DFT results

Formula	Space group	System	expt.	Functional	Remark	Result
SnCdTe2	P3m1	+1.5% biaxial strain in the (0001) plane	-	DFT (r2SCAN)	-	theoretical E_g (direct) 0.249 eV
GeS₂	I4̄2d, tetragonal	at 2 GPa	-	DD-r²SCANH	-	theoretical E_g (direct) 4.162 eV
RbGeP	R3m, rhombohedral	-	-	hybrid DFT (HSE06)	-	theoretical E_g (direct) 1.370 eV
orthorhombic LaYO₃	-	+2.4% biaxial strain in the (001) plane	-	GW (G0W0@PBEsol)	-	theoretical E_g (direct) 7.241 eV
Ba₂HgO₂Cl₂	C2/m, monoclinic	-	-	DSH	-	theoretical E_g (direct) 7.204 eV
SnGeO₂	P4/nmm, tetragonal	+2% uniaxial strain along [100], other dimensions held	-	HISS	-	theoretical E_g (direct) 2.952 eV
BeCdO₂	P4̄m2, tetragonal	-	-	WC	-	theoretical E_g (direct) 0.915 eV
BeZn₂Se₂Te	P3m1, trigonal	-	-	MN12-SX	-	theoretical E_g (direct) 2.283 eV
Zr₂PtS₂Se₄	P3m1, trigonal	-	-	DFT (LDA)	doubtful: the gap is so narrow that the bands may be crossed or inverted	theoretical E_g (direct) 0.746 eV
Rb3Al2GaBi3H3	R3	+3% uniaxial strain along [1-100]	-	GW (G0W0@r²SCAN)	-	theoretical E_g (direct) 0.808 eV
MgS	R3m, rhombohedral	-	-	mBJ	-	theoretical E_g (direct) 5.089 eV
Zn₃HgW₂O₈	P1, triclinic	-1.2% uniaxial strain along [001]	-	hybrid DFT (HSE06)	-	theoretical E_g (direct) 2.001 eV
HfTi₃Si₂C₆	P3m1, trigonal	-0.75% biaxial strain in the (0001) plane	-	hybrid DFT (HSE06)	-	theoretical E_g (direct) 1.436 eV
CaZrGeO5	C2/c	+1.6% biaxial strain in the (001) plane, other dimensions held	-	r²SCAN+SOC	-	theoretical E_g (direct) 4.400 eV
Ba₂TlTaO₆	Fm3̄m, cubic	-1.6% uniaxial strain along [001]	-	hybrid DFT (HSE06)	-	theoretical E_g (direct) 4.378 eV; strain energy per atom 2.126 meV per atom; uniaxial tensile stress (negative in compression) -2.919 GPa
zinc-blende BP	F-43m	-3.6% uniaxial strain along [001]	BP (F-43m): smallest direct gap = 4.25 eV (film, photo- and electroreflectance)	hybrid DFT (HSE06)	-	theoretical E_g (direct) 3.931 eV